tribarium diantimonide in P-3m1, keeping the Ba<sub>3</sub>Bi<sub>2</sub> lattice by HSE06 → theoretical E<sub>g</sub>^dir 1.233 eV
ordered Ba<sub>0.5</sub>Ca<sub>0.5</sub>S in R-3m, keeping the SrCaS<sub>2</sub> lattice by HSE06 → theoretical E<sub>g</sub>^dir 3.303 eV
RbTlPb<sub>2</sub>Cl<sub>6</sub> in R3 by HSE06 → theoretical E<sub>g</sub>^dir 3.712 eV
MgZn<sub>3</sub>S<sub>2</sub>Se<sub>2</sub> in R3m by evGW@r2SCAN → theoretical E<sub>g</sub>^dir 3.314 eV
mercuric fluoride in Pnma, under uniaxial strain of +3% in the [100] direction, other dimensions fixed by TASK → theoretical E<sub>g</sub>^dir 2.268 eV
AgAlSnSe<sub>4</sub> in I-4 by DD-RSH-CAM → theoretical E<sub>g</sub>^dir 2.448 eV
CaMg<sub>2</sub>Ga<sub>2</sub>N<sub>4</sub> in Cm, keeping the CaMg<sub>2</sub>Al<sub>2</sub>N<sub>4</sub> lattice by HSE06 → theoretical E<sub>g</sub>^dir 3.148 eV
TiP2O6F2 in P-3m1, +0.75% biaxial strain in the (0001) plane by optB88-vdW → theoretical E<sub>g</sub>^dir 2.355 eV
LiTlS in P3m1, shear strain of +3.38% between the [0001] and [1-100] directions by r2SCAN+D4 → theoretical E<sub>g</sub>^dir 2.356 eV
RbLiCdO<sub>2</sub> in C2/m, +1% equibiaxial strain in (001) by HSE06 → theoretical E<sub>g</sub>^dir 2.655 eV
1T-hafnium diselenide in P-3m1, +1.5% equibiaxial strain in (0001) by LDA (remark: doubtful: the gap is so narrow that the bands may be crossed or inverted) → theoretical E<sub>g</sub>^dir 1.093 eV [measured: unstrained HfSe2 (1T, P-3m1): smallest direct gap 2.02 eV (reflectivity)]
ordered Ga<sub>0.2</sub>Al<sub>0.8</sub>Sb in I-4 by GW (G0W0 from PBEsol) → theoretical E<sub>g</sub>^dir 1.823 eV [measured: Ga0.2Al0.8Sb (alloy, F-43m): band gap 1.49 eV (300 K, cast ingot, p-type 8.6e17 to 2.8e18 cm-3, optical)]
Hf<sub>3</sub>Pt<sub>3</sub>Ge<sub>2</sub>C in I-4m2, keeping the Ti<sub>3</sub>Pt<sub>3</sub>Ge<sub>2</sub>C lattice by LDA → theoretical E<sub>g</sub>^dir 0.490 eV
SnSi<sub>6</sub>C<sub>7</sub> in R3m by HISS+SOC → theoretical E<sub>g</sub>^dir 3.952 eV
Al5NP4 in R3m by MVS → theoretical E<sub>g</sub>^dir 1.430 eV
Ba2LaNbO6 in I4/m by MN12-SX → theoretical E<sub>g</sub>^dir 4.883 eV
KAg3TiSe4 in P-43m by DD-r2SCANH → theoretical E<sub>g</sub>^dir 3.266 eV
CsI2 in C2/m, +2% biaxial strain in the (100) plane, other dimensions held by HSE06 → theoretical E<sub>g</sub>^dir 2.393 eV
BeMg<sub>4</sub>Se<sub>5</sub> in I-4 by HSE06 → theoretical E<sub>g</sub>^dir 3.748 eV
RaMg<sub>2</sub>S<sub>2</sub>O in Immm by PBEsol → theoretical E<sub>g</sub>^dir 2.127 eV
Rb<sub>2</sub>AuCuSe<sub>2</sub> in C2/m, keeping the Rb<sub>2</sub>AuCuTe<sub>2</sub> lattice by SOGGA11 → theoretical E<sub>g</sub>^dir 0.985 eV
chalcopyrite CuAlS2 in I-42d, -1.5% biaxial strain in the (110) plane by HISS → theoretical E<sub>g</sub>^dir 3.569 eV, total energy per atom referenced to zero strain 4.196 meV atom⁻¹, average of the two in-plane principal stresses (tension taken as positive) -2.440 GPa [measured: unstrained CuAlS2 (I-42d): band gap 3.58 eV (single crystal, A exciton series limit, low temperature, exciton reflectivity)]
arsenic nitride in C2/m by HSE06+D3(BJ) → theoretical E<sub>g</sub>^dir 2.886 eV
Ge<sub>4</sub>S<sub>2</sub>SeTe in Cm, at 1.5 gigapascals by B3LYP → theoretical E<sub>g</sub>^dir 0.887 eV